First-principles data

AgPd3 in Pm-3m by PET-MAD-S 1.6 (machine-learned potential) => energy of formation -0.01 eV per atom
CdAs in Pbca, (001) surface, 12.2 Å film by PBE+D3(BJ) => ionization potential 4.48 eV
Sn3Se5S, sheet by DFT (PBEsol) (remark: doubtful) => ionization potential 6.03 eV
HfNTi in Cmmm, (010) surface, 15.0 Å film by r2SCAN+SOC => density of states within about 0.2 eV of the Fermi level 0.688 states/eV per atom
B2 AlIr, Cd on the Al site, 1 in 16 by SCAN (remark: doubtful: it includes the strain energy of another functional's geometry) => substitution energy 3.24 eV
NaLiTaNbO6 in R3, neutral Na vacancy, 40-atom cell by r2SCAN meta-GGA => net spin moment of the cell 1 μB, largest spin moment on one atom 0.080 μB
β-N4Si3, (0001) surface, 4.4 Å film by HSE06@PBE => calculated band gap 2.60 eV [measured: bulk N4Si3 (amorphous): band gap 5.0 eV (approximate value)]
GeSiO4 in C2, Ga substituting for Si, 1 in 6 by HSE06 hybrid DFT => calculated widest gap near the Fermi level 4.900 eV, calculated gap between filled and empty levels 0.473 eV, net spin moment of the cell 1 μB, largest spin moment on one atom 0.282 μB
GaInPSb in P3m1, (11-20) surface, 8.5 Å film by revPBE+D3(BJ) (remark: doubtful: it includes the strain energy of another functional's geometry) => surface energy 0.44 J/m²
NbRu2Ti in Fm-3m, (110) surface, 6.6 Å film by DFT (PBE) (remark: doubtful) => density of states within about 0.2 eV of the Fermi level 0.775 states/eV per atom
zinc-blende CdTe, Cu on the Cd site, 1 in 16 by DFT (PBEsol) => lattice constant a 6.446 Å, mean distance from the doped site to its 4 nearest neighbours 2.562 Å, change in volume per atom -2.310 %
Bi2SSeTe in R3m, sheet, 3 layers by PBE+D3(BJ) => mean distance to the nearest neighbour 2.942 Å, height between the outermost atoms 26.20 Å, mean spacing of the layers 9.631 Å
BNa3P2 in P2_1/c, Se on the P site (site 2 of 2), 1 in 8 by optB88-vdW (remark: doubtful: it includes the strain energy of another functional's geometry) => substitution energy 0.56 eV
FeSb in P6_3/mmc, (10-10) surface, 6.8 Å film by DFT (PBE) => density of states within about 0.2 eV of the Fermi level 1.503 states/eV per atom, spin polarisation near the Fermi level -55.02 %, largest spin moment on one atom 2.027 μB
CoFe, (001) film, about 8 Å thick ({110} on the underlying cubic axes), with Ru for the outermost Fe by r2SCAN meta-GGA => net moment 1.30 μB per atom
Nb5O4S4Ta in Pm by SevenNet-l3i5 (machine-learned potential) => energy of formation -1.44 eV per atom
ordered W0.5Mo0.5Te2 in Cm, sheet, 3 layers by HSEsol => calculated band gap 1.31 eV
B1 CaSe, (110) surface, 10.5 Å film by revTPSS => calculated band gap 1.85 eV [measured: bulk CaSe (NaCl structure, Fm-3m): band gap 3.85 eV (2 K, indirect, X-Gamma)]
Fe in Fm-3m, (001) surface, 3.4 Å film by DFT-LDA => density of states within about 0.2 eV of the Fermi level 0.976 states/eV per atom, spin polarisation near the Fermi level -43.05 %, largest spin moment on one atom 2.513 μB
CaHf2MgP4 in P4/mmm by DFT (PBE) (remark: doubtful) => density of states within about 0.4 eV of the Fermi level 0.242 states/eV per atom
NiPdSi in P31m by DFT-LDA => density of states within about 0.4 eV of the Fermi level 0.230 states/eV per atom
trigonal Se in P3_221 by DFT (PBEsol) => calculated widest gap near the Fermi level 0.375 eV, calculated gap between filled and empty levels 0.375 eV [measured: band gap 1.8 eV (grey (trigonal))]
ilmenite-type MnNiO3, (0001) surface, 13.7 Å film by DFT (PBE) (remark: not the ground state; doubtful) => calculated band gap 0.43 eV [measured: MnNiO3 (rhombohedral, R-3): band gap 2.2 eV (nanostructure, UV-visible absorption)]
W4SSe7 in Pm, neutral Se vacancy (site 5 of 7), 24-atom cell, from the pure elements by rVV10 => defect formation energy 2.98 eV
AlGaIn2Sb4 in R3m, neutral Sb vacancy (next to 1 Ga and 3 In), 32-atom cell, from the pure elements by DFT (PBE) (remark: doubtful) => defect formation energy 1.99 eV
S2SeSnTeZr, sheet by DFT (PBEsol) (remark: doubtful) => work function 5.21 eV
B2 TiZn in Pm-3m, (110) surface, 4.4 Å film by WC => work function 4.41 eV
Al3GaIn2N8Sc2 in C2/m by DFT (PBEsol) => energy of mixing from ScInAl2N4 and ScInGa2N4 in the Imma structure 1.716 meV/atom
Mn2Ta in P6_3/mmc by PET-OMat-S (machine-learned potential) => energy of formation -0.27 eV per atom [measured: formation enthalpy -43.51 kJ/mol (C14 Laves, MgZn2-type, high-temperature direct synthesis calorimetry)]
ordered Sn0.5Ge0.5C in P3m1, Sb on the Ge site (site 1 of 2), 25% Sb by HSEsol (remark: doubtful) => net spin moment of the cell 0.121 μB, largest spin moment on one atom 0.013 μB
herzenbergite (SSn), sheet, 1 layer by r2SCAN meta-GGA => ionization potential 4.79 eV [measured: SSn (Pnma): ionisation energy 4.71 eV (single crystal, 300 K, XPS)]
ordered Hf0.5Zr0.5N in P-6m2, (11-20) surface, 9.4 Å film by r2SCAN meta-GGA => mean distance to the nearest neighbour 2.170 Å, distance between the film's outermost nuclei 7.920 Å, shortest distance between two atoms 2.062 Å